Computed values

Ca2CoNiIn4 (space group Amm2), using the Ca2NiAuIn4 cell parameters | r2SCAN meta-GGA | min. optical phonon freq. at Γ (imag. as negative): 70.55 cm-1
Ta2WCN2 (space group Pm) | HSE06 hybrid DFT | calculated E_gap: 0.00 eV
Lu2In2Se5S (space group Cm) | rVV10 | formation energy per atom: -1.13 eV per atom
beryllium telluride (BeTe) (space group P42/mnm) | SevenNet-0 (machine-learned potential) | cell volume per atom: 23.8 Å³ per atom
PdTe2Se3 (space group Pm) | r2SCAN meta-GGA | cell volume per atom: 25.6 Å³ per atom
CaCu (space group Cmcm) | SevenNet-0 (machine-learned potential) (remark: without LO-TO splitting) | ω_max(Γ): 175 cm-1
KSr2O6I (space group R-3), -0.75% biaxial strain in the (11-20) plane | r2SCAN meta-GGA (remark: without LO-TO splitting) | ω_max(Γ): 718 cm-1
LiIBr2 (space group P63/mmc) | HSE06 hybrid DFT | CBM effective mass: 0.37 m_e
K2ZnSiTe4 (space group I-42m) | HSE06 hybrid DFT | maximum zone-centre phonon frequency ω_max of the modelled cell: 365.1 cm-1
NbVAg8 (space group Cmmm) | DFT-LDA (remark: doubtful: it includes the strain energy of another functional's geometry) | formation energy per atom: 0.16 eV per atom
Cd4BeSeTe4 (space group R3m) | PET-OMat-S (machine-learned potential) | B0: 39 GPa
Li2CaMgBr5Cl (space group P1) | r2SCAN meta-GGA | formation energy per atom: -2.03 eV per atom
Zr6In3CAs2 (space group Cm) | DFT (PBEsol) | formation energy per atom: -0.68 eV per atom
Sr2Hg4AlInSi2 (space group C2) | rMS-RPBEl | cell volume per atom: 24.3 Å³ per atom
K3RbBeAs2 (space group R3m), using the K3RbBeP2 cell parameters | r2SCAN0 | calculated E_gap: 2.58 eV
Ga2Al2PAs3 (space group Cm) | N12-SX | calculated Eg^dir: 1.839 eV
SrCa2P2 (space group P-3m1) | GLLB-SC | CBM effective mass: 0.80 m_e
PdNiCuSi (space group I-4m2) | MACE-MPA-0 (machine-learned potential) | formation energy per atom: -0.33 eV per atom
BaSrSn2Se4 (space group P2/m) | r2SCAN meta-GGA (remark: without LO-TO splitting) | ω_max(Γ): 148 cm-1
Ruddlesden-Popper Ba2ZrO4 (space group I4/mmm) | DFT-LDA | cell volume per atom: 16.3 Å³ per atom; vs experiment: volume 17.16 Å³/atom (diffraction)
Ba2Nb2O7 (space group C2/m), -1.5% uniaxial strain along [010] | mBEEF | cell volume per atom: 20.5 Å³ per atom
BaZnO2 (space group Cmcm) | r2SCAN meta-GGA (remark: doubtful: two programs disagree under PBEsol) | maximum first-shell Ba–neighbour separation r_max: 2.786 angstrom
Ga2AlP2As (space group P3m1) | PBEsol+D3(BJ) | transverse wave speed cT in a polycrystalline solid: 3.392 km/s | Debye temperature from elastic constants: 408.4 K
TaTi2SiC4 (space group P3m1) | DFT (PBEsol) | mean density of states in a window of roughly ±0.2 eV centred on EF: 0.288 states/eV per atom
Cd5ZnS4Se2 (space group Pmm2) | DFT (PBEsol) | cell volume per atom: 24.8 Å³ per atom
Sn4GeS5 (space group R-3m) | r2SCAN meta-GGA | cell volume per atom: 23.5 Å³ per atom
wurtzite aluminium nitride (space group P63mc), -0.75% biaxial strain parallel to (11-20) | DFT-LDA | cell volume per atom: 10.2 Å³ per atom; vs experiment: unstrained AlN (P63mc): volume 10.43 Å³/atom (diffraction)
Ga5AsSb4 (space group R3m) | DFT (PBEsol) (remark: without LO-TO splitting) | ω_max(Γ): 247 cm-1
WVC2 (space group P31m) | DFT (PBEsol) | resistivity ρ at 300 K: 42.6 μΩ·cm
CeCo2P2 (space group I4/mmm) | optB86b-vdW | mean density of states in a window of roughly ±0.4 eV centred on EF: 1.310 states/eV per atom | spin polarisation of the electronic states near the Fermi level: -10.53 % | largest atomic spin magnetic moment: 0.636 Bohr magnetons
CuTl2PS2 (space group I-4m2) | DFT (PBEsol) | cell volume per atom: 23.5 Å³ per atom
Cu2SiS3 (space group Cmc21), -1% [100] uniaxial strain | r2SCAN meta-GGA | calculated Eg^dir: 1.730 eV; vs experiment: unstrained Cu2SiS3 (Cc): band gap 2.56 eV (powder)